Computed values

* marcasite-type ruthenium diantimonide: DFT (PBEsol) cell length a 5.956 Å, b lattice parameter 6.661 Å, cell parameter along the c axis 3.176 Å, crystal density 9.083 g/cm^3, mean NN distance 2.615 Å; vs measured: a = 5.951, b = 6.674, c = 3.179 Å (X-ray diffraction, on the paper's own axes), density 9.063 g/cm³ (loellingite, 298 K)
* Pb2Mg2Ba (P4/nmm), (001) in-plane biaxial strain of +1.5%: DFT (PBEsol) cell length a 5.009 Å, cell parameter along the c axis 12.06 Å, crystal density 6.591 g/cm^3, mean NN distance 3.079 Å, shortest Ba nearest-neighbour distance 3.806 Å, first-shell Ba bond distance (max.) 3.931 Å; vs measured: unstrained Pb2Mg2Ba (CaBe2Ge2 type, P4/nmm): density 6.5 g/cm³ (measured density); unstrained Pb2Mg2Ba (P4/nmm): a = 5, c = 12.11 Å (diffraction)
* Sn5MgO6 (Cm): PBE+D3(BJ) cell length a 10.81 Å, b lattice parameter 5.433 Å, cell parameter along the c axis 7.171 Å, crystal density 5.728 g/cm^3, mean NN distance 2.130 Å, conventional unit-cell parameter β 100.7 deg
* HgMnPb2O4 (P4/mmm), under 2.5 GPa pressure: DFT (PBE) cell length a 3.729 Å, cell parameter along the c axis 9.614 Å, crystal density 9.117 g/cm^3, mean NN distance 2.200 Å, shortest Hg nearest-neighbour distance 2.880 Å, first-shell Hg bond distance (max.) 2.880 Å